| formula | space group | system | functional | remark | result | experiment |
|---|---|---|---|---|---|---|
| hexagonal ZrWN2 | P-6 | (10-10) in-plane biaxial strain of -1.5%, no out-of-plane cell relaxation | MACE-MPA-0 (machine-learned potential) | - | strain energy per atom 8.557 meV/atom; mean in-plane stress σ∥ (positive = tensile) -8.489 GPa | - |
| trigonal Ge6S5Se | P-3m1 | - | PET-OMAD-S (machine-learned potential) | - | VRH shear modulus G 36.39 GPa; Young's modulus (Voigt–Reuss–Hill average) 92.98 GPa; stiffness matrix element C11 117.0 GPa; stiffness matrix element C12 36.60 GPa; stiffness matrix element C13 56.04 GPa; stiffness matrix element C33 95.45 GPa | - |
| trigonal Mg3Sb2 | - | - | LDA | doubtful: the gap is so narrow that the bands may be crossed or inverted | calculated VBM–CBM gap 0.03 eV | band gap = 0.82 eV (hexagonal) |
| orthorhombic Ba3ZrTi2O9 | Pmm2 | - | PBE | - | electron band mass 0.77 mₑ | - |
| tetragonal ordered Mg0.6Zn0.4O | I4/mmm | - | PBEsol | - | orientationally averaged effective hole mass (harmonic average) 0.841 mₑ | - |
| B2 ScPt | Pm-3m | - | PBEsol | - | average DOS within approximately ±0.2 eV of the Fermi level 0.624 states/eV per atom; mean Fermi velocity ⟨vF⟩ 6.942 10⁵ m/s | - |
| PbTiO3 | Amm2 | - | PBE | - | average ε∞ 7.363; n_avg (long-wavelength limit, mean over directions) 2.713 | PbTiO3 (P4mm): electronic permittivity = 7 (300 K), refractive index = 2.668 (ceramic, at 633 nm) |
| trigonal ordered Mg0.25Zn0.75S | P3m1 | - | PET-MAD-S 1.6+D3(BJ) (machine-learned potential) | - | V/N 20.0 A^3/atom | - |
| RuNiAl2 | P21 | - | r2SCAN | - | average DOS within approximately ±0.2 eV of the Fermi level 0.459 states/eV per atom | - |
| trigonal TaSi2C3 | P3m1 | - | rVV10 | doubtful: it includes the strain energy of another functional's geometry | formation energy from the elements 0.01 eV atom⁻¹ | - |
| B2NP | P3m1 | - | HSEsol | - | calculated minimum direct band gap 1.900 eV | - |
| monoclinic Co2PtNi | C2/m | - | EAM (force field) | - | incompressibility 194 GPa | - |
| hexagonal TlScS2 | P63/mmc | under biaxial strain of -1% in the (0001) plane | GW (G0W0 from PBEsol) | - | calculated VBM–CBM gap 1.32 eV | unstrained TlScS2 (P63/mmc): band gap = 1.51 eV (optical) |
| trigonal In6N5P | P3m1 | - | PET-OMat-S (machine-learned potential) | - | stiffness matrix element C44 37.01 GPa; ν (Hill average) 0.319; theoretical Vickers hardness (Hv, empirical model) 6.375 GPa; longitudinal sound velocity vl (polycrystalline) 5.049 km/s; isotropic aggregate VS 2.604 km/s; Debye temperature from elastic wave velocities 334.0 K | - |
| trigonal Ga6N3P2As | P3m1 | under biaxial strain of -1.2% in the (0001) plane | LDA | - | average DOS within approximately ±0.4 eV of the Fermi level 0.080 states/eV per atom | - |
| cubic perovskite AgMgF3 | Pm-3m | - | LAK | - | formation energy from the elements -2.97 eV atom⁻¹ | - |
| orthorhombic Nb3ZrO8 | Cmmm | - | PW91 | - | calculated VBM–CBM gap 0.00 eV | - |
| 2H-WSe2 | - | - | optB88-vdW | - | V/N 21.5 A^3/atom | volume = 20.26 Å³/atom (diffraction) |
| rhombohedral CaZrP2 | R-3m | - | BLYP | - | stiffness matrix element C33 130.7 GPa; stiffness matrix element C44 56.68 GPa; ν (Hill average) 0.221; longitudinal sound velocity vl (polycrystalline) 6.299 km/s; isotropic aggregate VS 3.769 km/s; Debye temperature from elastic wave velocities 441.4 K | - |
| Cu3Au-type MnNi3 | - | under biaxial strain of -2.25% in the (001) plane | PBE | - | average DOS within approximately ±0.2 eV of the Fermi level 1.003 states/eV per atom; mean Fermi velocity ⟨vF⟩ 2.625 10⁵ m/s; spin polarisation in the vicinity of the Fermi level 1.21 %; largest atomic spin magnetic moment 3.120 μ_B; strain energy per atom 9.686 meV/atom; mean in-plane stress σ∥ (positive = tensile) -6.153 GPa | unstrained MnNi3 (Pm-3m): ordered moment = 3.15 μB (for Mn, atomically ordered alloy, approximate value) |
| trigonal Ga2Al2N3As | P3m1 | uniaxial [11-20] strain of +2%, laterally clamped | CHGNet 0.3.0 (machine-learned potential) | doubtful: it relaxed to a cell whose proportions differ from the given one's by over 8% | strain energy per atom 2.656 meV/atom; uniaxial stress (tension positive) 3.270 GPa | - |
| NaCuSe | P4/nmm | - | CHGNet 0.3.0 (machine-learned potential) | - | V/N 19.2 A^3/atom | volume = 19.11 Å³/atom (diffraction) |
| hexagonal LaFeNi4 | P-6m2 | (11-20) in-plane biaxial strain of +2.4%, no out-of-plane cell relaxation | PBEsol | doubtful | strain energy per atom 15.97 meV/atom | - |
| trigonal LaYS3 | P3m1 | +3.6% strain applied along the [0001] axis | PBE | without LO-TO splitting | top zone-centre optical mode 282 1/cm | - |